B6P (space group R-3m) by PET-OMat-S (machine-learned potential) (remark: without LO-TO splitting) → highest optical phonon frequency at Γ 1034 1/cm
RuSi₂ (space group Fm3̄m) by GGA-PBE → frequency of the lowest Γ-point optical mode (negative values denote imaginary frequencies) 248.3 1/cm
AlP (space group F-43m), on the lattice of AlAs by GGA-PBEsol → ⟨dNN⟩ 2.457 Å, average distance from the P site to its 4 nearest neighbors 2.457 Å
In₂BP₂As (space group Imm2) by r²SCAN → hole effective mass (harmonic mean over directions) 0.146 m_0
ordered Sc₀.₇₅In₀.₂₅N (space group I4/mmm) by SCAN → hole effective mass (harmonic mean over directions) 0.497 m_0
GeSi3 (space group Cmcm) by GGA-PBEsol → aggregate shear-wave velocity VS 4.339 km s⁻¹, Debye temperature ΘD from the average sound velocity 521.2 K
ordered Sn₀.₅Si₀.₅O₂ (space group Cmmm) by LDA → calculated direct band gap 1.716 eV
In₂GaNAs₂ (space group P3m1) by r²SCAN (remark: doubtful: it includes the strain energy of another functional's geometry) → ΔEf 0.04 eV per atom
InYAl4N6 (space group P3m1) by LDA (remark: doubtful: it includes the strain energy of another functional's geometry) → ΔEf -1.36 eV per atom
Rb2CaH4 (space group I4/mmm), -1% biaxial strain in the (110) plane by mBJ (remark: doubtful) → CBM effective mass 1.03 m_0
KLaTiBiO₆ (space group F4̄3m) by GGA-PBEsol → theoretical density 6.427 g/cm³, ⟨dNN⟩ 2.148 Å, unit-cell parameter a 8.186 Å, average distance from the Ti site to its 6 nearest neighbors 1.932 Å
rutile NiF2 (space group P42/mnm), -1.6% biaxial strain in the (001) plane by r²SCAN → CBM effective mass 2.18 m_0
KLaZr₂O₆ (space group Fm3̄m) by MACE-MPA-0 (machine-learned potential) → longitudinal sound speed in the polycrystalline material 7.277 km s⁻¹, aggregate shear-wave velocity VS 4.024 km s⁻¹, Debye temperature ΘD from the average sound velocity 547.0 K
BaPbZr2O6 (space group Pmm2), at 2.5 GPa by GGA-PBE → calculated direct band gap 3.593 eV
SbFeO₃ (space group R3c), under +2.25% shear between [112̄0] and [0001] by PET-OMat-S (machine-learned potential) → energy relative to the unstrained structure 0.303 meV per atom, tangential stress 0.292 GPa
3C-SiC (space group F-43m) by GGA-PBEsol → volume per atom 10.3 Å3/atom [measured: volume = 10.35 Å³/atom (diffraction)]
NiAs-type CoS (space group P63/mmc) by revTPSS → volume per atom 12.1 Å3/atom [measured: volume = 12.66 Å³/atom (diffraction)]
AlBP₂ (space group P6̄m2) by r²SCAN → average DOS within approximately ±0.4 eV of the Fermi level 0.271 states/eV per atom
β-tridymite SiO₂ by GGA-PBEsol → unit-cell parameter a 5.254 Å, cell parameter along the c axis 8.575 Å, theoretical density 1.946 g/cm³, ⟨dNN⟩ 1.608 Å, shortest Si–X distance (X in the first shell) 1.608 Å, maximum distance from Si to its first-shell neighbors 1.609 Å [measured: a = 5.01, c = 8.18 Å (α-tridymite, hexagonal cell), density = 2.2 g/cm³ (high tridymite, given as specific gravity)]
La₃NiO₆ (space group Cmc2₁) by r²SCAN → max. atomic spin moment ms 1.880 Bohr magnetons
ordered Hf₀.₇₅Zr₀.₂₅N (space group Cmmm), (001) in-plane biaxial strain of +0.75% by GGA-PBE → average DOS within approximately ±0.2 eV of the Fermi level 0.297 states/eV per atom
Na₂S₃ (space group Cmc2₁) by GGA-PBE → ΔEf -0.67 eV per atom [measured: Na2S3 (phase not stated): formation enthalpy = -0.8968 eV/atom (298 K)]
Ag2Ni3Sn2 (space group C2/m), -3.6% biaxial strain in the (001) plane by GGA-PBEsol → unit-cell parameter a 11.30 Å, lattice constant b 3.847 Å, cell parameter along the c axis 5.612 Å, theoretical density 9.182 g/cm³, ⟨dNN⟩ 2.525 Å, shortest Ni–X distance (X in the first shell) 2.492 Å
Ta₂O₅ (space group Cmmm), under +1.5% shear between [010] and [100] by LDA (remark: doubtful) → hole effective mass (harmonic mean over directions) 2.012 m_0